Crystal & Symmetry & System & Functional & Remark & Result & experiment \\
\hline
NaNbO$_{2}$ & R3m, No. 160 & - & GGA-PBEsol & - & maximum zone-centre vibrational frequency of the computational cell 628.9 cm^-1 & - \\
Sc$_{2}$ZrIn & P4/mmm, No. 123 & - & HSE & - & atomic volume 23.2 Å³ per atom & - \\
Au3NbSeTe3 & R3m & - & MS2 & - & atomic volume 29.0 Å³ per atom & - \\
La$_{6}$AsP$_{3}$Se$_{2}$ & C2, No. 5 & - & GGA-PBEsol & - & softest optical mode frequency at q = 0 (negative if unstable) 89.22 cm^-1 & - \\
Mg3AgGa2Al3 & P-62m & - & GGA-PBEsol & - & density of states within about 0.2 eV of the Fermi energy 0.339 states/eV per atom & - \\
ordered Sc$_{0.75}$Al$_{0.25}$N & C2/m, No. 12 & +0.75% biaxial strain in the (001) plane & GGA-PBEsol & - & calculated lowest direct bandgap 1.226 eV & - \\
WMo$_{2}$SSe$_{5}$ & Cm, No. 8 & - & r2SCAN+rVV10+SOC & doubtful & electron effective mass m* 0.59 mₑ & - \\
Ag$_{2}$Zn$_{5}$Al & I4/mmm, No. 139 & - & MACE-MPA-0 (machine-learned potential) & without LO-TO splitting & highest Γ-point phonon frequency 214 cm^-1 & - \\
TiAl$_{2}$Si & Cmcm, No. 63 & - & HSE & - & atomic volume 15.3 Å³ per atom & - \\
ordered Mg$_{0.2}$Zn$_{0.8}$S & R3m, No. 160 & - & r²SCAN & doubtful & lattice thermal conductivity parallel to c (300 K) 13.63 W/(m K) & - \\
ScGaN2 & Amm2 & - & optB88-vdW & doubtful: it includes the strain energy of another functional's geometry & formation enthalpy -1.16 eV atom⁻¹ & - \\
ScGa$_{2}$ & P6/mmm, No. 191 & - & GGA-PBEsol & - & atomic volume 17.1 Å³ per atom & ScGa2 (Imma): volume 18.06 Å³/atom (diffraction) \\
Ti2Mo2Pt & I4/mmm & - & r²SCAN & - & formation enthalpy -0.56 eV atom⁻¹ & - \\
In$_{2}$HfCl$_{2}$Br$_{4}$ & C2/m, No. 12 & - & rev-vdW-DF2 & - & electron effective mass m* 1.33 mₑ & - \\
MgZrIrGa & F-43m, No. 216 & - & GGA-PBEsol & - & atomic volume 16.1 Å³ per atom & - \\
InSbS & C2/m, No. 12 & - & rVV10 & - & atomic volume 30.3 Å³ per atom & - \\
Mg$_{2}$HgZnTeSe$_{3}$ & Pmm2, No. 25 & - & GGA-PBEsol & - & calculated VBM–CBM gap 0.88 eV & - \\
CuNiGe3O8 & Cm & -1.5% biaxial strain in the (100) plane & r2SCAN+rVV10 & - & atomic volume 10.0 Å³ per atom & - \\
InNiSn & P4/nmm, No. 129 & - & MACE-MPA-0 (machine-learned potential) & without LO-TO splitting & highest Γ-point phonon frequency 171 cm^-1 & - \\
Ga$_{4}$B$_{2}$PSb$_{5}$ & P3m1, No. 156 & - & r²SCAN & - & formation enthalpy 0.05 eV atom⁻¹ & - \\
GaBNP & Pmc2$_{1}$, No. 26 & -2.4% uniaxial strain along [100] & GW (G0W0@r2SCAN) & - & calculated VBM–CBM gap 1.28 eV & - \\
ordered Al$_{0.5}$Ga$_{0.5}$N & P4/mmm, No. 123 & 3 + 3 superlattice & DFT-LDA & - & calculated VBM–CBM gap 1.40 eV & - \\
HgSn$_{4}$S$_{5}$ & R-3m, No. 166 & on the lattice of PbSn4S5 & GGA-PBEsol & - & density of states within about 0.2 eV of the Fermi energy 0.079 states/eV per atom & - \\
Sr$_{2}$CuO$_{4}$ & I4/mmm, No. 139 & - & PBEsol+DMFT & - & long-time d-shell moment in the paramagnet (maximum over sites) 0.043 μ_B; max. instantaneous d moment 0.921 μ_B; quasiparticle mass enhancement 1.085 & - \\
zircon-type hafnium orthosilicate & - & -1% biaxial strain in the (110) plane & mBJ & - & calculated VBM–CBM gap 7.11 eV & unstrained HfSiO4 (amorphous): band gap 6.0 eV \\
Cs$_{2}$MgI$_{4}$ & I4/mmm, No. 139 & - & GGA-PBEsol & - & C$_{44}$ 2.39 GPa; maximum zone-centre vibrational frequency of the computational cell 189.8 cm^-1; VRH Poisson's ratio 0.325 & - \\
Fr2NaTl3Cl6 & Amm2 & - & r²SCAN & - & reciprocal of the direction-averaged inverse hole effective mass 0.887 mₑ & - \\
YRuIr & Imma & +3% biaxial strain in the (001) plane & HSE & - & atomic volume 17.9 Å³ per atom & - \\
AgCNS & Pnnm & +1.5% biaxial strain in the (001) plane, other dimensions held & optB86b-vdW & - & calculated VBM–CBM gap 2.08 eV & AgCNS (C2/c): band gap 3.4 eV (powder, nanostructure, diffuse reflectance) \\
SrTaN$_{2}$ & R-3m, No. 166 & on the lattice of CaTaN2 & GGA-PBEsol & - & density of states within about 0.2 eV of the Fermi energy 0.319 states/eV per atom; mean magnitude of the group velocity on the Fermi surface 6.084 10⁵ m/s; direction-averaged Drude plasma frequency 5.555 eV; in-plane Drude plasma frequency 5.817 eV; intraband plasma frequency ω$_{p}$ (E ∥ c) 4.991 eV; ρ × λ (directional average) 10.94 10⁻¹⁶ Ω m² & - \\
Cd4SSeTe2 & R3m & +1% biaxial strain in the (0001) plane, other dimensions held & PET-MAD-S 1.6 (machine-learned potential) & - & strain-induced change in total energy 1.853 meV atom⁻¹; mean in-plane stress σ$_{∥}$ (positive = tensile) 0.946 GPa & - \\
ScBrCl$_{2}$ & P1, No. 1 & - & SCAN+rVV10 & - & energy of mixing ΔE$_{mix}$ (reference states: ScBr$_{3}$ and ScCl$_{3}$, both in space group R-3) 3.320 meV atom⁻¹ & - \\